Simulation summary

When Cd2ZnSeTe2 in I-4m2 (+1.2% shear strain between [001] and [100]) is calculated with PBEsol, the strain energy is 0.318 meV per atom and the shear stress σ_s is 0.283 GPa. When Sn5GeSi3C3 in Cm (+2% biaxial strain in (010), no Poisson relaxation) is calculated with r2SCAN, the theoretical VBM–CBM gap is 0.00 eV. We ran PET-OMAD-S (machine-learned potential) on post-perovskite CaSnO3 and found that its Debye characteristic temperature from elastic data is 514.6 K. When AsPO2F6 in P-1 (under 8 GPa) is calculated with HSE06+D3(BJ), the theoretical VBM–CBM gap is 7.68 eV. We ran r2SCAN on Ni2CuGa in I-4m2 (with the lattice vectors of Ni2CuAl) and found that its directionally averaged resistivity–mean free path product is 8.479 10⁻¹⁶ Ω m², its bulk resistivity × MFP, basal plane is 10.68 10⁻¹⁶ Ω m² and its c-axis resistivity scaling figure of merit (ρ_0λ) is 6.004 10⁻¹⁶ Ω m². When RbK3AuICl2 in Pm is calculated with r2SCAN (remark: doubtful), the hole effective mass m_h* harmonically averaged over directions is 1.679 m_0. When MgSnN2 in Cm is calculated with PBEsol, the theoretical VBM–CBM gap is 0.51 eV. In the lab, MgSnN2 (alloy, Fm-3m) shows a band gap of 2.3 eV. When La4Pt in P2/m is calculated with PBEsol, the lowest ω_opt(Γ) (< 0 if imaginary) is 26.13 cm^-1. We ran PBEsol on Ga2BP3 in Cmc21 (uniaxially strained by +1.5% along [010]) and found that its cell volume per atom is 16.9 Å3/atom. When KTlHfF6 in P312 is calculated with PBEsol, the Voigt–Reuss–Hill shear modulus is 6.97 GPa, the polycrystalline Young's modulus (Hill) is 18.50 GPa, the elastic tensor component C11 is 40.17 GPa, the elastic tensor component C12 is 26.60 GPa and the elastic tensor component C13 is 10.22 GPa. When Mg5ZnO6 in P-3m1 (under 5 GPa) is calculated with PBEsol, the cell volume per atom is 9.1 Å3/atom. When ZrTiSe5S in Pm is calculated with GFN1-xTB (tight binding), the average DOS within approximately ±0.4 eV of the Fermi level is 0.503 states/eV per atom and the maximum phonon frequency at Γ (simulation cell) is 360.9 cm^-1. When SnGe3Si6 in R3m is calculated with MACE-MPA-0 (machine-learned potential), the incompressibility is 74 GPa. We ran PBEsol on Ge5C in I-4m2 (remark: doubtful) and found that its ρ_ab (phonon-limited, 300 K) is 51.10 μΩ-cm, its ρ_c (phonon-limited, 300 K) is 60.75 μΩ-cm, its electron-phonon coupling parameter is 0.178 and its electronic mean free path at T = 300 K is 14.77 nm. When Cd3ZnS3Te in P3m1 is calculated with BEEF-vdW, the incompressibility is 45 GPa. We ran LDA on LiLuNiSn in F-43m ((001) biaxial strain, ε = -2%) and found that its theoretical minimum direct band gap is 1.022 eV. When V2MoCo9 in P-3m1 is calculated with HSE06, the ΔH_f is 0.45 eV per atom. We ran LDA on Cr8Al3B in P422 and found that its average DOS within approximately ±0.4 eV of the Fermi level is 0.931 states/eV per atom. We ran PBEsol on Zr6Ga2Al in P-62m and found that its ΔH_f is -0.40 eV per atom. When Ga2AlP3 in I-4m2 ((001) biaxial strain, ε = +0.75%) is calculated with HSE06, the theoretical minimum direct band gap is 2.427 eV. When 3R-WS2 in R3m (uniaxially strained by -2.4% along [1-100]) is calculated with PET-OMAD-S+D3(BJ) (machine-learned potential) (remark: without LO-TO splitting), the maximum zone-center phonon frequency (no LO-TO splitting) is 437 cm^-1. In experiments on WS2 (P63/mmc), the highest zone-centre phonon is 438 cm⁻¹ (at 300 K, by infrared reflectance, on a pressed pellet). When BaSiF6 in R-3m (uniaxially strained by +1% along [0001]) is calculated with PBEsol (remark: without LO-TO splitting), the maximum zone-center phonon frequency (no LO-TO splitting) is 697 cm^-1. We ran HSE06 on Rb2SBr4 in I4/mmm and found that its theoretical VBM–CBM gap is 3.09 eV. When Ga4NP2As in Pmm2 is calculated with r2SCAN, the average DOS within approximately ±0.4 eV of the Fermi level is 0.020 states/eV per atom and the maximum phonon frequency at Γ (simulation cell) is 556.4 cm^-1. We ran r2SCAN on B2 FeSi and found that its average Fermi velocity is 1.529 10⁵ m/s. When MgCd5Te6 in C222 is calculated with PBEsol+D3(BJ), the theoretical VBM–CBM gap is 1.13 eV. When KGaO2 in I-42d is calculated with PET-OMAD-S (machine-learned potential) (remark: without LO-TO splitting), the maximum zone-center phonon frequency (no LO-TO splitting) is 743 cm^-1. When Nb7Ir in I4/mmm (with the lattice vectors of V7Ir) is calculated with r2SCAN, the lowest ω_opt(Γ) (< 0 if imaginary) is 173.4 cm^-1. When NaKZnS2 in P3m1 is calculated with PET-OMat-S (machine-learned potential), the cell volume per atom is 25.1 Å3/atom. When Ba3SrTa2S9 in P-3m1 is calculated with PBEsol, the theoretical VBM–CBM gap is 0.56 eV. When Ge3SnO8 in C2/m is calculated with HSE06+BSE, the refractive index at 589 nm including excitonic effects is 2.048. We ran LDA (VWN) on ThCr2Si2-type SmIr2Si2 and found that its magnetization M is 1.14 μ_B/atom.